First-principles data

DFT-r2SCAN predicts that Cu$_3$P$_2$O$_8$ in P$\bar{1}$ (remark: not the ground state) has a mean atomic volume of 11 Å³/atom. In the lab, it shows a volume of 10.82 Å³/atom (diffraction).
DFT-PBEsol predicts that In$_2$Ga$_2$P$_3$Sb in Cm (biaxially strained by +3% in the (010) plane) has an E$_{strained}$ − E$_{unstrained}$ of 16.78 meV per atom and an average of the two in-plane principal stresses (tension taken as positive) of 3.401 GPa.
DFT-PBEsol gives TiNiCu4Al2 in Pmmm (+1% biaxial strain in the (010) plane) a density of states within about 0.2 eV of the Fermi energy of 0.594 states/eV per atom, an E$_{strained}$ − E$_{unstrained}$ of 1.624 meV per atom and an average of the two in-plane principal stresses (tension taken as positive) of 2.135 GPa.
WC predicts that Ga$_2$AlP$_3$ in Cm has a m$_h$* (harmonic average over directions) of 0.302 m_0.
DFT-r2SCAN predicts that Ba4Pd4Li3CuZn4 in R3m has a formation enthalpy of -0.4 eV per atom.
PET-OMat-S (machine-learned potential) gives CaFeSb$_2$O$_6$ in R3 an elastic constant C$_{44}$ of 43.06 GPa, a polycrystalline Poisson's ratio ν (Hill average) of 0.284, a longitudinal sound velocity v$_l$ (polycrystalline) of 4.761 km/s, a shear sound speed (polycrystalline) of 2.614 km/s and a Debye temperature from elastic constants of 360.3 K.
PBEsol+SOC predicts that L12 TiCo$_3$ has a net spin moment of 0.6 μ_B/atom.
DFT-HSE06 predicts that In$_3$Al$_3$P$_4$As$_2$ in P3m1 ((0001) biaxial strain, ε$_∥$ = +3%, ε$_⊥$ = 0) has a calculated band gap E$_g$ of 1.5 eV.